compound, symmetry, system, lab value, method, remark, result
InAl2As3, Imm2, at a pressure of 1 GPa, -, DFT-r2SCAN, -, lattice constant a 4.088 Å; lattice constant b 12.27 Å; lattice constant c 5.792 Å; density 4.500 g/cm³; mean distance to the nearest neighbour 2.469 Å; shortest distance from As to its first shell of neighbours 2.439 Å
GaAl5PAs5, P3m1, -, -, GFN1-xTB (tight binding), -, elastic constant C44 24.02 GPa; Poisson's ratio (Hill average) 0.303; Vickers hardness (empirical estimate) 4.538 GPa; longitudinal speed of sound in a polycrystal 5.250 km/s; transverse speed of sound in a polycrystal 2.793 km/s; elastic Debye temperature 332.0 K
B2 CoZr, -, -, -, DFT-HSE06, not the ground state, magnetic moment 0.50 μB/atom
SnBr2, C2/m, at 6 GPa, -, rVV10, -, volume 27.2 Å³/atom
ordered Cs0.5Rb0.5K2TeH, I4/mmm, -, -, DFT-HSE06, -, calculated band gap 3.22 eV
CaSn2S3, P-3m1, -, -, DFT-HSE06, -, calculated band gap 0.89 eV
Zr2Ni2AlSb, I-42d, -, -, DFT-HSE06, without LO-TO splitting, highest zone-center phonon 331 cm-1
In4BiSb3, I4mm, -, -, DFT-HSE06, -, calculated band gap 0.00 eV
Sr2HgI4, R-3m, -, -, r²SCAN+rVV10, -, lowest optical phonon at the zone centre (negative if imaginary) 16.56 cm⁻¹
BaPt4Au, P-6m2, -, -, DFT-PBEsol, -, bulk modulus 161 GPa
YLuHgO2, I4mm, -, -, DFT-HSE06, -, volume 18.1 Å³/atom
CuCd2GaSe4, I-42m, -, -, DFT-PBEsol, -, formation energy -0.49 eV/atom
Mg2GeO4 (magnesium orthogermanate), Cmc2_1, -, -, DFT-PBEsol, -, electron effective mass 0.32 m_e
ceria (CeO2), -, uniaxially strained by +0.75% along [001], -, DFT-PBEsol, -, "energy relative to the unstrained cell 0.594 meV/atom; uniaxial stress, positive in tension 2.274 GPa"
Zn2TiSe2S2, Fmm2, -, -, DFT-r2SCAN, -, hole mass (harmonic mean over directions) 0.721 m_e
RbFeSe2, C2/c, +0.8% biaxial strain in the (010) plane, "unstrained RbFeSe2 (C2/c): ordered moment = 2.66 μB (for Fe, moment perpendicular to chain)", DFT-HSE06, -, "highest zone-centre vibration of the computed cell 300.3 cm⁻¹; largest spin moment on one atom 3.744 μB; energy relative to the unstrained cell 0.483 meV/atom; mean in-plane stress, positive in tension 0.305 GPa"
Ir3In2Al, P4/mmm, -, -, DFT-HSE06, without LO-TO splitting, highest zone-center phonon 365 cm-1
LiSeAsS, Pm, -, -, WC, doubtful: it includes the strain energy of another functional's geometry, formation energy -0.63 eV/atom
CdGeAs2, P-4m2, -, CdGeAs2 (I-42d): highest zone-centre phonon = 273.7 cm⁻¹ (room-temperature micro-Raman), DFT-PBEsol, without LO-TO splitting, highest zone-center phonon 263 cm-1
CaRuZn2, P4/mmm, -, -, HSE12+SOC, -, density of states within about 0.2 eV of the Fermi level 0.302 states/eV per atom; mean Fermi velocity 3.984 10⁵ m/s
Si3GeS4Se4, Imm2, -, -, r²SCAN+D3(BJ), -, electron effective mass 0.34 m_e
orthorhombic copper germanate, -, biaxially strained by -0.5% in the (001) plane, unstrained CuGeO3 (Pmma): highest zone-centre phonon = 879 cm⁻¹ (Raman scattering), r²SCAN+D3(BJ), not the ground state; without LO-TO splitting, highest zone-center phonon 866 cm-1
Mg2HgZn3O6, P3m1, -, -, DFT-PBEsol, without LO-TO splitting, highest zone-center phonon 612 cm-1
Na6OTe2, P-3m1, -, -, SevenNet-l3i5 (machine-learned potential), -, formation energy -1.04 eV/atom